First-principles data

crystal	space group	system	expt.	theory	remark	E_f [eV per atom]
tetragonal BeCuSe2	I-42d, No. 122	-	-	MS2	doubtful: it includes the strain energy of another functional's geometry	-0.42
orthorhombic BiPd2	Cmc2_1, No. 36	-	-	MACE-MPA-0 (machine-learned potential)	-	-0.24
WRuNi2	I4/mmm	-	-	RPA@r2SCAN	-	0.04
CaRuPb2O6	R3	R3 order with 43% unlike pairs	-	DFT (PBEsol)	-	-1.46
tetragonal LaLi2Si2	P4/mmm, No. 123	-	-	HSE06 hybrid DFT	doubtful: it includes the strain energy of another functional's geometry	-0.45
RbInBiH	R3m	-	-	HSE06 hybrid DFT	-	-0.28
Nb2Sn2S7Se	P3m1	-	-	optB86b-vdW	doubtful: it includes the strain energy of another functional's geometry	-0.79
orthorhombic C2N5Nb6Zr	Imm2, No. 44	-	-	DFT-LDA	doubtful: it includes the strain energy of another functional's geometry	-1.44
monoclinic AsGaInP	Pm, No. 6	-	-	SCAN	doubtful: it includes the strain energy of another functional's geometry	-0.34
tetragonal Cu2Ni5Sn	I4/mmm, No. 139	-	-	SevenNet-0 (machine-learned potential)	-	-0.05
rhombohedral Al7As2P2Sb3	R3m, No. 160	-	-	MACE-MPA-0 (machine-learned potential)	-	-0.33
trigonal Hf3Sn2Ta	P-3m1, No. 164	-	-	r2SCAN meta-GGA	-	-0.25
Mg2Cu	P4/mmm	-	Mg2Cu (Fddd): formation enthalpy -29.41 kJ/mol, or -0.1016 eV/atom (calorimetry)	WC	-	0.03
CsCdCl2Br	P4/mmm	-	-	DFT (PBEsol)	-	-1.47
monoclinic Al7Ba2CdIr2	P2/m, No. 10	-	-	HSE06 hybrid DFT	-	-0.53
monoclinic Ba3Ge2Pb2Zn2	Cm, No. 8	-	-	BEEF-vdW	-	-0.45
cubic CoFe4Rh	F-43m, No. 216	-	-	DFT-LDA	doubtful: it includes the strain energy of another functional's geometry	0.24
cubic CHg2	Fm-3m, No. 225	-	-	r2SCAN meta-GGA	-	1.57
SnReSe4	C2/m	-	-	r2SCAN+rVV10	-	-0.26
Na4AgI5	R-3m	-	-	r2SCAN meta-GGA	-	-1.35
Cd3Mg2Se4Te	R3m	-	-	optB88-vdW	doubtful: it includes the strain energy of another functional's geometry	-0.83
SrSiVSbO8	P3	-	-	DFT (PBEsol)	-	-2.24
orthorhombic CoNiPtSi3	Pmm2, No. 25	-	-	PET-OMat-S (machine-learned potential)	doubtful: it relaxed to a cell whose proportions differ from the given one's by over 8%	-0.35
monoclinic Al4AsInPSb3	Cm, No. 8	-	-	HSE06 hybrid DFT	doubtful: it includes the strain energy of another functional's geometry	-0.37
CaRhAs	P42/mmc	-	-	DFT-LDA	doubtful: it includes the strain energy of another functional's geometry	-0.22
SnPt2S2Se4	P-3m1	-	-	r2SCAN+D3(BJ)	-	-0.49
rhombohedral Hf3O10Sn2	R-3m, No. 166	-	-	TM	doubtful: it includes the strain energy of another functional's geometry	-2.81
MgCeCu2	P63/mmc	-	-	MS1	doubtful: it includes the strain energy of another functional's geometry	-0.11
HgCd3Se2Te2	R3m	-	-	SOGGA	-	-0.34
rhombohedral Hf5N3Tl2	R-3m, No. 166	-	-	SOGGA	doubtful: it includes the strain energy of another functional's geometry	-1.26
orthorhombic HgNb3Ta2	Cmmm, No. 65	-	-	optB88-vdW	doubtful: it includes the strain energy of another functional's geometry	0.11
MoB-type tungsten monoboride	-	-	formation enthalpy -17 kcal/mol (298 K)	optB88-vdW	doubtful: it includes the strain energy of another functional's geometry	-0.33